First-principles data

| compound | symmetry | system | theory | remark | result | measured |
|---|---|---|---|---|---|---|
| ordered W₀.₇₅Mo₀.₂₅SeTe₀.₇₅S₀.₂₅ | Pm, monoclinic | - | PBE+D3(BJ) | - | a-axis length 5.765 Å; b-axis length 3.345 Å; unit-cell parameter c 13.17 Å; crystal density 9.010 g/cm3; mean nearest-neighbour distance 2.550 Å; β (conventional cell) 90.33 ° | - |
| ordered ZnS₀.₂Se₀.₆Te₀.₂ | Imm2, orthorhombic | - | r²SCAN | - | a-axis length 4.041 Å; b-axis length 4.041 Å; unit-cell parameter c 28.38 Å | - |
| Ni₂ScSi₂ | I4/mmm, tetragonal | - | GGA-PBE | - | a-axis length 3.820 Å; unit-cell parameter c 9.596 Å; crystal density 5.181 g/cm3; mean nearest-neighbour distance 2.409 Å; minimum nearest-neighbour distance 2.276 Å | a = 3.806, c = 9.579 Å (tetragonal) |
| tetragonal Fe₂As | P4/nmm, tetragonal | - | GGA-PBE | - | a-axis length 3.687 Å; unit-cell parameter c 5.790 Å; crystal density 7.874 g/cm3; mean nearest-neighbour distance 2.413 Å; minimum nearest-neighbour distance 2.403 Å | a = 3.63, c = 5.97 Å (Cu2Sb type) |
| Co₄Rh | Immm, orthorhombic | - | GGA-PBEsol | - | a-axis length 2.536 Å; b-axis length 3.487 Å; unit-cell parameter c 12.62 Å; crystal density 10.08 g/cm3; mean nearest-neighbour distance 2.417 Å; minimum nearest-neighbour distance 2.388 Å | - |
| alpha-quartz GeO₂ | - | - | LDA | - | a-axis length 4.889 Å; unit-cell parameter c 5.626 Å; crystal density 4.476 g/cm3; mean nearest-neighbour distance 1.741 Å; minimum nearest-neighbour distance 1.741 Å | a = 4.987, c = 5.652 Å (α-quartz type, 299 K), density = 4.28 g/cm³ (hexagonal quartz-like) |
| In5NP2As2 | R3m | Se substituting for P (site 2 of 2), 12.5% Se | r²SCAN | - | a-axis length 4.127 Å; unit-cell parameter c 50.79 Å; average distance from the impurity site to the 4 nearest atoms 2.716 Å; change in cell volume per atom 1.220 % | - |
| MoWS2Te2 | P3m1 | - | PBE+D3(BJ) | - | a-axis length 3.318 Å; unit-cell parameter c 25.78 Å | - |
| ordered In₀.₅Ga₀.₂₅Al₀.₂₅Sb | P4̄m2, tetragonal | substitutional Sn impurity at the Sb site (Sn_Sb) (next to 2 Al and 2 In), x_Sn = 25% | GGA-PBEsol | - | a-axis length 4.419 Å; unit-cell parameter c 12.99 Å; average distance from the impurity site to the 4 nearest atoms 2.767 Å; change in cell volume per atom 0.104 % | - |
| ordered Ta₀.₄Nb₀.₆N | P6̄m2, hexagonal | substitutional Hf impurity at the Ta site (Hf_Ta), sublattice concentration 1/8 | r²SCAN | - | a-axis length 2.953 Å; unit-cell parameter c 14.40 Å; average distance from the impurity site to the 6 nearest atoms 2.258 Å; change in cell volume per atom 0.455 % | - |
| MoO₂ | - | (100) thin film, thickness: approx. 9 Å | GGA-PBEsol | - | a-axis length 3.163 Å; b-axis length 4.620 Å; mean nearest-neighbour distance 1.939 Å; vertical height h between the lowest and highest atoms 8.871 Å | - |
| Ag₅Ba | P6/mmm, hexagonal | substitutional Zn impurity at the Ag site (Zn_Ag) (6-fold site), biaxial ε_∥ = -0.8% on (0001), 6.67% Zn | GGA-PBEsol | - | a-axis length 5.687 Å; unit-cell parameter c 4.557 Å; average distance from the impurity site to the 6 nearest atoms 2.761 Å; change in cell volume per atom -1.181 % | - |
| zinc-blende CdTe | F4̄3m, cubic | - | GGA-PBEsol | - | a-axis length 6.496 Å | a = 6.48 Å (β, cubic) |
| ScNbSi | Fmmm | Al substituting for Si, 12.5% Al | r²SCAN | - | a-axis length 5.180 Å; b-axis length 8.856 Å; unit-cell parameter c 9.324 Å; average distance from the impurity site to the 10 nearest atoms 2.746 Å; change in cell volume per atom 1.060 % | - |
| Ge2AlSi13 | P1 | middle pair | r²SCAN | - | a-axis length 8.692 Å; b-axis length 8.746 Å; unit-cell parameter c 10.31 Å; d_min(Al–Al) 3.749 Å | - |
| GaInO₃ | R32, rhombohedral | substitutional Hg impurity at the Ga site (Hg_Ga), sublattice concentration 1/8 | GGA-PBEsol | - | a-axis length 5.325 Å; unit-cell parameter c 14.04 Å; average distance from the impurity site to the 6 nearest atoms 2.274 Å; change in cell volume per atom 2.495 % | - |
| InSc₂Y₃N₆ | P3m1, trigonal | - | GGA-PBEsol | - | a-axis length 3.333 Å; unit-cell parameter c 16.13 Å | - |
| IrPtGeSi | Pm | Al substituting for Si (next to 2 Ge, 2 Ir and 4 Pt), 25% Al | GGA-PBE | - | a-axis length 5.589 Å; b-axis length 3.589 Å; unit-cell parameter c 6.259 Å; average distance from the impurity site to the 8 nearest atoms 2.660 Å; change in cell volume per atom 0.665 % | - |
| tetragonal PbTiO3 | P4mm | - | GGA-PBEsol | - | a-axis length 3.860 Å; unit-cell parameter c 4.264 Å | a = 3.896, c = 4.144 Å (tetragonal perovskite, 298 K) |
| Zn₂NiCu | P4/mmm, tetragonal | - | GGA-PBEsol | doubtful | a-axis length 2.649 Å; unit-cell parameter c 3.398 Å | - |
| half-Heusler TiPtGe | F-43m | Co substituting for Pt, 1 in 8 | GGA-PBE | - | a-axis length 5.949 Å; average distance from the impurity site to the 8 nearest atoms 2.468 Å; change in cell volume per atom -1.920 % | - |
| defect chalcopyrite ZnGa2S4 | I-4 | - | r²SCAN | - | a-axis length 5.306 Å; unit-cell parameter c 10.39 Å | a = 5.274, c = 10.44 Å (defect chalcopyrite, 298 K, structure assignment uncertain) |
| CsCl-type MnNi | - | - | GGA-PBEsol | - | a-axis length 2.870 Å; crystal density 7.981 g/cm3; mean nearest-neighbour distance 2.486 Å; minimum nearest-neighbour distance 2.486 Å | a = 2.98 Å (diffraction) |
| Ti₃SeS₂ | Cm, monoclinic | substitutional Zr impurity at the Ti site (Zr_Ti) (next to 3 S and 3 Se), sublattice concentration 1/18 | GGA-PBEsol | - | a-axis length 8.668 Å; b-axis length 3.284 Å; unit-cell parameter c 6.550 Å; average distance from the impurity site to the 6 nearest atoms 2.558 Å; change in cell volume per atom 1.308 % | - |